{"formula": "Sc2Tc3Si", "sg": "P63/mmc, #194", "xc": "DFT-r2SCAN", "net magnetic moment μ [Bohr magnetons per atom]": 0.0}
{"formula": "CoIr2", "sg": "P-6m2, #187", "xc": "DFT-r2SCAN", "net magnetic moment μ [Bohr magnetons per atom]": 0.0}
{"formula": "Ir2Ga2Ge", "sg": "P-3m1, #164", "xc": "DFT-r2SCAN", "net magnetic moment μ [Bohr magnetons per atom]": 0.0}
{"formula": "ZrCu4Ag", "sg": "F-43m, #216", "xc": "DFT-r2SCAN", "net magnetic moment μ [Bohr magnetons per atom]": 0.0}
{"formula": "Ra2TeO5", "sg": "Pnma, #62", "xc": "DFT-PBEsol", "net magnetic moment μ [Bohr magnetons per atom]": 0.0}
{"formula": "KScGeO4", "sg": "Pnma, #62", "xc": "r2SCAN+rVV10", "net magnetic moment μ [Bohr magnetons per atom]": 0.0}
{"formula": "CaMgBiI", "sg": "P3m1, #156", "xc": "r2SCAN+rVV10", "net magnetic moment μ [Bohr magnetons per atom]": 0.0}
{"formula": "Y2InN", "sg": "Cmcm, #63", "xc": "DFT-r2SCAN", "remark": "the magnetic order is undecided", "net magnetic moment μ [Bohr magnetons per atom]": 0.2}
{"formula": "MgHfSe3", "sg": "P-31m", "xc": "DFT-r2SCAN", "net magnetic moment μ [Bohr magnetons per atom]": 0.0}
{"formula": "MnSc2UHfN5", "sg": "Cm, #8", "xc": "DFT-r2SCAN", "net magnetic moment μ [Bohr magnetons per atom]": 0.0}
{"formula": "Hf24Si7PoO64", "sg": "C2, #5", "xc": "DFT-r2SCAN", "net magnetic moment μ [Bohr magnetons per atom]": 0.0}
{"formula": "BiInF8", "sg": "C2/m", "xc": "HSE06+D3", "net magnetic moment μ [Bohr magnetons per atom]": 0.0}
{"formula": "Sc2ZrCo", "sg": "Pnma, #62", "xc": "DFT-r2SCAN", "net magnetic moment μ [Bohr magnetons per atom]": 0.0}
{"formula": "KBaCdPTe", "sg": "Cmc21, #36", "xc": "r2SCAN+rVV10", "net magnetic moment μ [Bohr magnetons per atom]": 0.0}
{"formula": "Ga10As13I3", "sg": "Pm-3, #200", "xc": "DFT-r2SCAN", "net magnetic moment μ [Bohr magnetons per atom]": 0.0}
{"formula": "Ag6HgAl6O13", "sg": "R-3, #148", "xc": "DFT-r2SCAN", "net magnetic moment μ [Bohr magnetons per atom]": 0.0}
{"formula": "Mg7TeI12", "sg": "R-3, #148", "xc": "r2SCAN+rVV10", "net magnetic moment μ [Bohr magnetons per atom]": 0.0}
{"formula": "Ba2Si2Se", "sg": "C2/c, #15", "xc": "DFT-r2SCAN", "net magnetic moment μ [Bohr magnetons per atom]": 0.0}
{"formula": "Ca16Ti15TeO48", "sg": "P1, #1", "xc": "r2SCANh", "net magnetic moment μ [Bohr magnetons per atom]": 0.0}
{"formula": "CsZr28Se30", "sg": "Pmm2", "xc": "DFT-r2SCAN", "net magnetic moment μ [Bohr magnetons per atom]": 0.0}
{"formula": "LiMgMo2N4", "sg": "P-3m1", "xc": "DFT-r2SCAN", "net magnetic moment μ [Bohr magnetons per atom]": 0.0}
{"formula": "BeAlSiAs3", "sg": "C2", "xc": "DFT-r2SCAN", "net magnetic moment μ [Bohr magnetons per atom]": 0.0}
{"formula": "MgV2F12", "sg": "P-3, #147", "xc": "r2SCAN+U+rVV10", "net magnetic moment μ [Bohr magnetons per atom]": 0.0}
{"formula": "MnNiAl2", "sg": "P4/mmm, #123", "experimental value": "Ni0.5Mn0.5Al (alloy, Pm-3m): saturation moment per atom = 0.385 μB (4 K, vibrating sample magnetometry)", "xc": "DFT-r2SCAN", "net magnetic moment μ [Bohr magnetons per atom]": 0.7}